Simulation summary

Experiment gives C16H10N4 (P-1) a volume of 9.86 Å³/atom (298 K, diffraction). We ran r²SCAN+rVV10 on C$_{16}$H$_{10}$N$_4$ (space group P-1) and found that its volume is 9 Å³ per atom. When C$_8$H$_{13}$NO$_3$S (space group P2$_1$) is calculated with r²SCAN+rVV10, the C$_{46}$ is -0.7 GPa. When Sc2In2S (space group R-3m) is calculated with DFT (r2SCAN), the lightness in the CIE L*a*b* color space is 78, the CIELAB red-green coordinate a* is -1, the CIE 1976 b* coordinate is 8 and the C*$_{ab}$ is 8. When barium cerium plutonium oxide (Ba$_4$CePu$_3$O$_{12}$) (space group Im-3m) is calculated with r²SCAN shifted to the HSE06 gap, the E$_{onset}$ (direct absorption, α = 10/μm) is 3.74 eV, the absorption coefficient at 589 nm from direct transitions is 0.00 per μm and the ideal solar cell efficiency η (thickness L = 0.5 μm, direct absorption) is 0.6 %.